First-principles data

compound  space group  case  theory  volume [A^3/atom]  measured
calcite-type CdCO$_3$  -  -3.6% biaxial strain in the (10-10) plane  DFT (r2SCAN)  11  unstrained CdCO3 (R-3c): volume 11.39 Å³/atom (diffraction)
SnSi$_5$C$_6$  R3  -  DFT (PBE)  11  -
cubic CaTiO$_3$  -  -  DFT (PBEsol)  11  CaTiO3 (Pnma): volume 11.18 Å³/atom (diffraction)
Ge$_3$C  P3m1  -0.8% uniaxial strain along [11-20]  GFN1-xTB (tight binding)  18  -
C  R-3m  -0.5% uniaxial strain along [11-20]  DFT (LDA)  9  unstrained C (Fd-3m): volume 5.67 Å³/atom (323 K, diffraction)
alpha-Ge$_3$N$_4$  -  -  DFT (PBEsol)  12  -
Hf3Ti5N8  P4/mmm  -  DFT (PBE)  11  -
Zn$_5$STe$_4$  I4/mmm  -  PET-OMat-S (machine-learned potential)  24  -
corundum-type In$_2$O$_3$  -  +0.75% uniaxial strain along [11-20]  DFT (PBEsol)  13  unstrained In2O3 (R-3c): volume 12.61 Å³/atom (diffraction)
EuScMn$_4$P$_4$  P2/m  -  DFT (PBEsol)  15  -
GaAl7P8  R3m  -  DFT (PBEsol)  20  -
HfZrSe4  P-3m1  -  rev-vdW-DF2  25  -
CdHfSb$_2$  R3m  at 1 GPa  DFT (PBE)  34  -
Ti$_6$CN$_5$  C2/m  -3% biaxial strain in the (001) plane  PET-OMat-S (machine-learned potential)  9  -
Ge$_3$Si  P-3m1  -1% biaxial strain in the (11-20) plane  Tersoff (force field)  22  -
β-cristobalite SiO$_2$  Fd-3m  -  DFT (LDA)  17  volume 15.04 Å³/atom (diffraction)
ZnSiO$_3$  C2/m  -  MACE-MPA-0 (machine-learned potential)  10  ZnSiO3 (C2/c): volume 11.05 Å³/atom (diffraction)
Mo2GeSi3  Amm2  -  DFT (PBEsol)  14  -
InLiO  P4/mmm  -  DFT (PBEsol)  13  -
LiGaSSe  P3m1  +2% biaxial strain in the (0001) plane  PBE+D3(BJ)  22  -
Hf$_4$CN$_3$  Pm-3m  at 7.5 GPa  DFT (PBEsol)  11  -
Ba$_2$La$_2$V$_4$O$_{11}$  Cmmm  -  PBE+U  14  -
K2TaNbO6  Fm-3m  -0.8% biaxial strain in the (001) plane  DFT (PBE)  13  -
NiCuAl$_2$  P4/mmm  -  revPBE  13  -